First-principles data

According to LDA, rock-salt ZrN (Fm-3m) has an elastic constant C44 of 129.1 GPa, a Poisson's ratio (Hill average) of 0.250, a longitudinal speed of sound in a polycrystal of 8.236 km/s, a transverse speed of sound in a polycrystal of 4.753 km/s and an elastic Debye temperature of 694.4 K. As measured, it has a C44 of 138 GPa (295 K, neutron scattering), a Poisson's ratio of 0.26 and a Debye temperature of 515 K (calorimetric, heat capacity).

According to SevenNet-0 (machine-learned potential), InLiO (P4/mmm, No. 123) has an elastic constant C44 of 18.57 GPa, a Poisson's ratio (Hill average) of 0.298, a longitudinal speed of sound in a polycrystal of 4.257 km/s, a transverse speed of sound in a polycrystal of 2.284 km/s and an elastic Debye temperature of 316.1 K.